## cristobalite-type BAsO4 (space group I-4), +1% biaxial strain in the (001) plane
MACE-MPA-0 (machine-learned potential) results
atomic volume: 12 Å3/atom
experiment: unstrained BAsO4 (I-4): volume = 11.26 Å³/atom (diffraction)

## NiAs-type ILa
PBE results
atomic volume: 34 Å3/atom
experiment: volume = 32.46 Å³/atom (diffraction)

## In3GaP4 (space group P-43m)
LDA results
atomic volume: 23 Å3/atom

## orthorhombic ordered Sn₀.₂₅Si₀.₇₅ (space group #42), -0.5% (001) biaxial strain
LDA results
atomic volume: 24 Å3/atom